Volume, by material and method

LuFe4Al8 (I4/mmm): calculated: DFT-PBE 14.41 Å³/atom; DFT-r2SCAN 14.36 Å³/atom | measured: 14.77 Å³/atom (diffraction)
KPd2O3 (R-3m): calculated: DFT-PBE 17.32 Å³/atom; DFT-PBEsol 16.4 Å³/atom; r2SCAN+rVV10 16.34 Å³/atom; DFT-r2SCAN 16.6 Å³/atom; DFT-HSE06 16.53 Å³/atom | measured: 16.66 Å³/atom (293 K, diffraction)
PuPd (Pnma): calculated: PET-OMat-S (machine-learned potential) 23.02 Å³/atom; DFT-r2SCAN 23.1 Å³/atom; BEEF-vdW 24.19 Å³/atom; DFT-PBEsol 21.72 Å³/atom; rVV10 23.89 Å³/atom | measured: 22.66 Å³/atom (diffraction); 23.62 Å³/atom (diffraction)
CrVO4-type VPO4 (Cmcm): calculated: r2SCAN+U+rVV10 10.61 Å³/atom; DFT-PBE 11.02 Å³/atom; DFT-r2SCAN 10.7 Å³/atom; DFT-HSE06 10.76 Å³/atom; DFT-PBEsol 10.64 Å³/atom | measured: 10.65 Å³/atom (diffraction)
C8H6Br2CuN2 (C2/m): calculated: r2SCAN+rVV10 11.47 Å³/atom | measured: 11.80 Å³/atom (138 K, diffraction)
DyCo3B2 (P6/mmm): calculated: DFT-PBEsol 10.41 Å³/atom; PET-OMat-S (machine-learned potential) 10.84 Å³/atom; DFT-r2SCAN 10.65 Å³/atom; DFT-PBE 10.86 Å³/atom | measured: 11.13 Å³/atom (diffraction)
cubic Sm2O3: calculated: DFT-r2SCAN 16.34 Å³/atom; DFT-HSE06 16.28 Å³/atom; DFT-PBEsol 16.05 Å³/atom | measured: 16.25 Å³/atom (diffraction)
LuAu3Al7 (R-3c): calculated: PET-OMat-S (machine-learned potential) 17.93 Å³/atom; DFT-r2SCAN 17.61 Å³/atom; MACE-MPA-0 (machine-learned potential) 17.9 Å³/atom; DFT-PBE 18 Å³/atom | measured: 17.52 Å³/atom (diffraction)